Calculated properties

Task: estimate the PBEsol result for AlVO4 (I-4m2) (+1% biaxial strain in the (100) plane, other dimensions held).
Answer: hole effective mass (harmonic mean over directions) 1.979 m0

Q: What does PW91 give for InAlSb2 (R3m)?
A: The calculated min. direct gap is 0.148 eV.

Q: What does LDA give for Ge2Ga2Se5 (P-3m1)?
A: The density of electronic states g(E) within roughly 0.2 eV on either side of the Fermi level is 0.191 states/eV per atom.

Q: What does SevenNet-0 (machine-learned potential) give for MgZn2O3 (Pmm2)?
A: The cell volume per atom is 12.4 Å³ per atom.

Q: What does PBE0 give for Tl2InSbS4 (P-42m) (remark: doubtful: it includes the strain energy of another functional's geometry)?
A: The ΔE relative to the I-42m configuration is 0.334 meV per atom.

Q: What does r2SCAN give for chalcopyrite silver indium telluride?
A: The cell volume per atom is 34.1 Å³ per atom.
Experiment gives it a volume of 33.02 Å³/atom (diffraction).

Task: estimate the HSE06@PBE result for an ultrathin sheet of Hf$_3$Se$_5$Te (uniaxial strain of +1.6% parallel to the shortest primitive vector, no Poisson relaxation).
Answer: ionization potential (IP) 5.75 eV

Q: What does TPSS give for CsRe$_2$O$_6$ (Fd-3m, no. 227)?
A: The calculated E$_g$ is 0.00 eV.

Task: estimate the PBEsol result for YAl$_3$N$_4$ (P3m1, no. 156).
Answer: calculated min. direct gap 2.559 eV

Task: estimate the PBEsol result for MgSnP2 (Ima2).
Answer: formation enthalpy -0.03 eV/atom

Task: estimate the HSE06@PBE result for cubic LaAlO3 (Pm-3m) (+1% uniaxial strain along [110]).
Answer: calculated E$_g$ 5.00 eV
Measurements on unstrained LaAlO3 (amorphous) find a band gap of 5.6 eV.

Q: What does PBEsol give for CdTiPAs (R3m, no. 160)?
A: The calculated min. direct gap is 1.162 eV.

Q: What does PBE give for fluorite-type stannic oxide (remark: doubtful)?
A: The density is 7.420 g cm⁻³.
In the lab, SnO2 (P42/mnm) shows a density of 6.99 g/cm³.

Q: What does PBEsol give for Pb$_2$ZrTiO$_6$ (PZT 50/50) (Pmm2, no. 25) (remark: doubtful: it includes the strain energy of another functional's geometry)?
A: The formation enthalpy is -2.43 eV/atom.

Q: What does PET-OMat-S (machine-learned potential) give for Li12WMoN8 (P-4m2)?
A: The formation enthalpy is -0.83 eV/atom.

Q: What does PBEsol give for Au4NCl (I-4m2) (at 16 GPa)?
A: The density of electronic states g(E) within roughly 0.2 eV on either side of the Fermi level is 0.223 states/eV per atom.